{"compound": "C14H8Se2", "space_group": "P21/c, #14", "method": "B3PW91", "calculated minimum vertical band gap [eV]": 3.590}
{"compound": "calcium platinum rhodium silicide (Ca2PtRhSi2)", "space_group": "P21/m, #11", "method": "DFT-LDA", "DOS within ~0.4 eV of E_F [states/eV per atom]": 0.575}
{"compound": "Nb-Ni compound Nb5Ni", "space_group": "Cmmm, #65", "system": "-2% uniaxial strain along [001]", "lab value": "unstrained Nb5Ni (Fd-3m): volume = 16.44 Å³/atom (diffraction)", "method": "MACE-MPA-0 (machine-learned potential)", "average volume per atom [A^3/atom]": 16.9}
{"compound": "nickel tantalum bromide (NiTa2Br12)", "space_group": "P-1, #2", "method": "MS-PBEl", "largest local magnetic moment (spin contribution) [μ_B]": 1.508}
{"compound": "C22H18Cl2N2Pd", "space_group": "P-1", "system": "at 4 GPa", "lab value": "C22H18Cl2N2Pd (P-1) at ambient pressure: volume = 11.11 Å³/atom (200 K, diffraction)", "method": "rVV10", "average volume per atom [A^3/atom]": 8.6}
{"compound": "Zr3Hf2S7Se3", "space_group": "P3m1, #156", "method": "PET-OMAD-S+D3(BJ) (machine-learned potential)", "average volume per atom [A^3/atom]": 21.0}
{"compound": "Ba2RuPbS6", "space_group": "P4/mmm", "method": "r2SCAN meta-GGA", "DOS within ~0.2 eV of E_F [states/eV per atom]": 0.405, "near-E_F spin polarization [%]": -50.22, "largest local magnetic moment (spin contribution) [μ_B]": 2.013}
{"compound": "lead zinc mercury telluride (Pb2ZnHgTe4)", "space_group": "P2/m, #10", "method": "r2SCAN meta-GGA", "minimum first-shell distance around Hg [Å]": 3.051, "d_max from Hg to its first coordination shell [Å]": 3.067}